Computed values

NaNb15N16 (space group Fmm2, orthorhombic) was studied in DFT-r2SCAN, where its cell volume per atom equals 11 A^3/atom.
Within DFT-r2SCAN, Ti11O14 (space group C2/m, monoclinic) is found to have a cell volume per atom of 10 A^3/atom.
Within DFT-HSE06, Cu8GeSe6 (space group Pmn21, orthorhombic) is found to have a cell volume per atom of 19 A^3/atom.
BiScO4 (space group Cmmm, orthorhombic) was studied in DFT-r2SCAN, where its cell volume per atom equals 13 A^3/atom.
Within r2SCAN+U+rVV10, CuMnCl3 (space group R-3, rhombohedral) is found to have a cell volume per atom of 21 A^3/atom.
Cr2Ta2O11 (space group R-3m, rhombohedral) was studied in r2SCAN+U+rVV10, where its cell volume per atom equals 16 A^3/atom.
Within r2SCAN+rVV10, La8P4Se3 (space group C2/m) is found to have a cell volume per atom of 29 A^3/atom.
Within DFT-r2SCAN, La2ZrO5 (space group Pnma, orthorhombic) is found to have a cell volume per atom of 16 A^3/atom.
Ti3V3Ge5 (space group C2/m, monoclinic) was studied in DFT-r2SCAN, where its cell volume per atom equals 15 A^3/atom.
Th5GeS4 (space group Immm, orthorhombic) was studied in DFT-r2SCAN, where its cell volume per atom equals 24 A^3/atom.
Within r2SCAN+rVV10, Rh (space group Fm-3m, cubic) is found to have a cell volume per atom of 14 A^3/atom. In experiments on it, the volume is 13.75 Å³/atom (diffraction).
Within B3LYP, YAl26P27 (space group F-43m, cubic) is found to have a cell volume per atom of 21 A^3/atom.
Within rev-vdW-DF2, HgRe2O8 (space group P-3m1, trigonal) is found to have a cell volume per atom of 16 A^3/atom.
Within DFT-r2SCAN, Ce2Ru3Ir3B4 (space group P6/mmm, hexagonal) is found to have a cell volume per atom of 13 A^3/atom.
Within DFT-r2SCAN, Pu3InN (space group Pm-3m, cubic) is found to have a cell volume per atom of 23 A^3/atom.
AgHg2GaTe4 (space group I-4, tetragonal) was studied in r2SCAN+rVV10, where its cell volume per atom equals 32 A^3/atom.
Mg3Rh3Ga (space group Cmmm) was studied in DFT-r2SCAN, where its cell volume per atom equals 16 A^3/atom.
DyRh2P2 (space group P4/nmm, tetragonal) was studied in DFT-r2SCAN, where its cell volume per atom equals 16 A^3/atom.
Within r2SCAN+rVV10, ZnSb2O6 (space group P42/mnm, tetragonal) is found to have a cell volume per atom of 11 A^3/atom. Experiment gives ZnSb2O6 (P42/mnm) a volume of 11.19 Å³/atom (diffraction).
Within DFT-r2SCAN, KZr12Te16 (space group P-1, triclinic) is found to have a cell volume per atom of 30 A^3/atom.
InP3 (space group R-3m) was studied in r2SCAN+rVV10, where its cell volume per atom equals 20 A^3/atom. When it is measured, the volume is 19.79 Å³/atom (diffraction).
BaPtBi2 (space group P4/nmm, tetragonal) was studied in r2SCAN+rVV10, where its cell volume per atom equals 31 A^3/atom.
Within DFT-r2SCAN, RbSr(CO3)F (space group P-6m2, hexagonal) is found to have a cell volume per atom of 17 A^3/atom. In experiments on it, the volume is 16.65 Å³/atom (293 K, diffraction).
Ca3Fe2Re2O12 (space group P1, triclinic) was studied in r2SCAN+U, where its cell volume per atom equals 12 A^3/atom.